Computed values

* CsIn5Te8 [I-4m2]: r2SCAN average volume per atom 39.2 Å^3/atom
* palmierite-type V₂Sr₃O₈: r2SCANh average volume per atom 14.0 Å^3/atom [measured: volume = 14.10 Å³/atom (diffraction)]